Computed values

AgBiOSe (P4/nmm, #129) / HSEsol+SOC / calculated Eg 0.7 eV [measured: band gap 0.96 eV (powder, optical characterization)]
Pb3Hg3SeTeS4 (Cm) / MS0 / calculated Eg 0.8 eV
barium molybdenum oxide (Ba3MoO6) (C2/m, #12), (010) surface plane, 12.1 Å thin film / PBEsol (remark: doubtful: the cells may differ in a second way, such as a distortion that only some of them made, so their differences needn't come from the stated change) / calculated Eg 2.4 eV
(010) intermetallic NbRh surface (P2_1/m, #11), 11.4 Å thin film / PBEsol / calculated Eg 0.0 eV [measured: bulk NbRh (phase not stated): band gap 0 eV (a metal, no gap)]
intermetallic Ti5TaIn4 (P4/mmm, #123) / HISS / calculated Eg 0.0 eV
potassium lithium arsenide (KLi2As) (Pmmn, #59) / r2SCAN / calculated Eg 1.2 eV
(110) intermetallic MgScNiCu surface (F-43m, #216), 8.8 Å thin film / HSEsol / calculated Eg 0.0 eV
ordered Ta0.2Nb0.8 (I4/m, #87) / HSE06 / calculated Eg 0.0 eV